Computed values

DFT (r2SCAN) gives LaFe6Si6 in P6/mmm a volume dependence of the magnetic moment, ∂ln m/∂ln V of 1.11 and a bulk modulus B of 135 GPa.
DFT (r2SCAN) predicts that cubic TiCoNiZn in F-43m, #216 has a volume dependence of the magnetic moment, ∂ln m/∂ln V of 1.41 and a bulk modulus B of 170 GPa.
DFT (r2SCAN) gives cubic Ni in Fm-3m, #225 a volume dependence of the magnetic moment, ∂ln m/∂ln V of 0.66 and a bulk modulus B of 220 GPa. When Ni (Fm-3m) is measured, the bulk modulus is 188 GPa (fcc, 0 K).
r²SCAN+U gives monoclinic BaTi3(BO3)4 in C2, #5 a volume dependence of the magnetic moment, ∂ln m/∂ln V of 0.26 and a bulk modulus B of 135 GPa.
DFT (r2SCAN) predicts that tetragonal La2CoNi3Ge4 in P-4m2, #115 has a volume dependence of the magnetic moment, ∂ln m/∂ln V of 1.22 and a bulk modulus B of 116 GPa.
DFT (r2SCAN) predicts that trigonal FeCuSb2 in P-3m1, #164 has a volume dependence of the magnetic moment, ∂ln m/∂ln V of 1.12 and a bulk modulus B of 81.9 GPa.
DFT (r2SCAN) gives orthorhombic ZrVCr in Imma, #74 a volume dependence of the magnetic moment, ∂ln m/∂ln V of 3.88 and a bulk modulus B of 99.9 GPa.
DFT (r2SCAN) gives tetragonal CeRu2P2 in I4/mmm, #139 a volume dependence of the magnetic moment, ∂ln m/∂ln V of 3.01 and a bulk modulus B of 127 GPa.
r²SCAN+U predicts that α-Co2P2O7 has a volume dependence of the magnetic moment, ∂ln m/∂ln V of 0.01 and a bulk modulus B of 129 GPa.
DFT (r2SCAN) predicts that orthorhombic La3B4 in Immm, #71 has a volume dependence of the magnetic moment, ∂ln m/∂ln V of -2.78.
DFT (r2SCAN) gives monoclinic Co7Sn8 in P2/m, #10 a volume dependence of the magnetic moment, ∂ln m/∂ln V of 0.98 and a bulk modulus B of 113 GPa.
DFT (r2SCAN) predicts that tetragonal TaMnPt2 in I4/mmm, #139 has a volume dependence of the magnetic moment, ∂ln m/∂ln V of 0.97 and a bulk modulus B of 225 GPa.
DFT (r2SCAN) gives V3Fe2Ga2 in R-3m a volume dependence of the magnetic moment, ∂ln m/∂ln V of 3.15 and a bulk modulus B of 126 GPa.
DFT (r2SCAN) gives Mn6Ga2C in P4/mmm a volume dependence of the magnetic moment, ∂ln m/∂ln V of 0.77 and a bulk modulus B of 100 GPa.
DFT (r2SCAN) gives orthorhombic MnScInS4 in Imma, #74 a volume dependence of the magnetic moment, ∂ln m/∂ln V of 0.16 and a bulk modulus B of 76.5 GPa.
DFT (r2SCAN) gives tetragonal Y2CoNi3As4 in P-4m2, #115 a volume dependence of the magnetic moment, ∂ln m/∂ln V of 1.16 and a bulk modulus B of 131 GPa.
DFT (r2SCAN) predicts that rhombohedral ScTi2Zn9 in R-3m, #166 has a volume dependence of the magnetic moment, ∂ln m/∂ln V of 0.58 and a bulk modulus B of 107 GPa.
DFT (r2SCAN) gives tetragonal CoNiRh4Ga2 in P4/mmm, #123 a volume dependence of the magnetic moment, ∂ln m/∂ln V of 0.31 and a bulk modulus B of 219 GPa.
DFT (r2SCAN) predicts that tetragonal HfV2Al4 in I4/mmm, #139 has a volume dependence of the magnetic moment, ∂ln m/∂ln V of 2.36 and a bulk modulus B of 125 GPa.
DFT (r2SCAN) predicts that tetragonal Sc12Mg3Zr in P4/mmm, #123 has a volume dependence of the magnetic moment, ∂ln m/∂ln V of 0.75 and a bulk modulus B of 54.1 GPa.
DFT (r2SCAN) predicts that tetragonal Y2NbRuSi2 in P-4m2, #115 has a volume dependence of the magnetic moment, ∂ln m/∂ln V of 1.71 and a bulk modulus B of 109 GPa.
DFT (r2SCAN) gives Y2Ni15Zn2 in R-3m a volume dependence of the magnetic moment, ∂ln m/∂ln V of 2.10 and a bulk modulus B of 167 GPa.
DFT (r2SCAN) predicts that trigonal ZnPt2O6 in P-31m, #162 has a volume dependence of the magnetic moment, ∂ln m/∂ln V of 0.04 and a bulk modulus B of 144 GPa.
DFT (r2SCAN) predicts that trigonal Ba3GaSn2O9 in P-3m1, #164 has a volume dependence of the magnetic moment, ∂ln m/∂ln V of 0.29 and a bulk modulus B of 151 GPa.
DFT (r2SCAN) gives tetragonal FeRh5Zn2 in I4/mmm, #139 a volume dependence of the magnetic moment, ∂ln m/∂ln V of 0.62 and a bulk modulus B of 215 GPa.
DFT (r2SCAN) gives tetragonal V5Mo4Al in P4/mmm, #123 a volume dependence of the magnetic moment, ∂ln m/∂ln V of 7.36 and a bulk modulus B of 198 GPa.
r²SCAN+U gives triclinic Sr3Ca5Mn3Fe5O24 in P1, #1 a volume dependence of the magnetic moment, ∂ln m/∂ln V of 0.38 and a bulk modulus B of 170 GPa.
DFT (r2SCAN) predicts that tetragonal Fe2AlB2 in P4/mbm, #127 has a volume dependence of the magnetic moment, ∂ln m/∂ln V of 0.61 and a bulk modulus B of 254 GPa. In the lab, Fe2AlB2 (Cmmm) shows a bulk modulus of 162.4 GPa (298 K, mechanical resonance).
DFT (r2SCAN) predicts that tetragonal Ti3Pd2Pt in P4/mmm, #123 has a volume dependence of the magnetic moment, ∂ln m/∂ln V of 0.99 and a bulk modulus B of 178 GPa.
DFT (r2SCAN) gives cubic MnNiPtAl in F-43m, #216 a volume dependence of the magnetic moment, ∂ln m/∂ln V of 0.52 and a bulk modulus B of 176 GPa.
DFT (r2SCAN) gives tetragonal Cr4Mn3 in I4/mmm, #139 a volume dependence of the magnetic moment, ∂ln m/∂ln V of 0.89 and a bulk modulus B of 90.9 GPa.
DFT (r2SCAN) gives Y2Co2GeSiC in Cm a volume dependence of the magnetic moment, ∂ln m/∂ln V of 3.56 and a bulk modulus B of 121 GPa.